| crystal | method | remark | top optical phonon [cm-1] | experiment |
|---|---|---|---|---|
| rock-salt ScN | PET-OMat-S (machine-learned potential) | without LO-TO splitting | 278 | ScN (Fm-3m): highest zone-centre phonon = 340.7 cm⁻¹ (film, spectroscopic ellipsometry) |